| formula | space group | case | expt. | functional | remark | ω_max(Γ) [cm^-1] |
|---|---|---|---|---|---|---|
| Ge3SiO8 | C2 | -0.8% biaxial strain in the (010) plane | - | DFT (PBE) | without LO-TO splitting | 1026 |
| cubic GaBa2SbS6 | No. 225 | - | - | PET-OMat-S (machine-learned potential) | without LO-TO splitting | 328 |
| tetragonal ordered MgS0.8Se0.2 | No. 139 | - | - | DFT (LDA) | without LO-TO splitting | 354 |
| layered LiCoO2 | R-3m | - | highest zone-centre phonon = 595 cm⁻¹ (rhombohedral layered, Raman spectroscopy) | DFT (LDA) | without LO-TO splitting | 604 |
| trigonal ordered In0.5Ga0.5N | No. 156 | - | - | DFT (PBE) | without LO-TO splitting | 619 |
| trigonal Al6AgCo3Ni2 | No. 164 | - | - | PET-OMat-S (machine-learned potential) | without LO-TO splitting | 334 |
| tetragonal Ni3Zr2Ca2O8 | No. 139 | - | - | MACE-MPA-0 (machine-learned potential) | without LO-TO splitting | 516 |
| monoclinic ordered Mg0.5Hg0.5ClBr | No. 8 | - | - | PET-OMat-S+D3(BJ) (machine-learned potential) | without LO-TO splitting | 272 |
| tetragonal SnPbK2I6 | No. 123 | - | - | DFT (PBE) | without LO-TO splitting | 112 |
| chalcopyrite MgSiAs2 | - | - | - | DFT (PBEsol) | without LO-TO splitting | 389 |
| orthorhombic ordered Ge0.25Si0.75O2 | No. 65 | biaxial ε∥ = -3%, (010) plane | - | rigid-ion Morse (force field) | without LO-TO splitting | 1080 |
| cubic perovskite RbZnF3 | Pm-3m | -1% biaxial strain in the (110) plane | - | DFT (PBEsol) | without LO-TO splitting | 402 |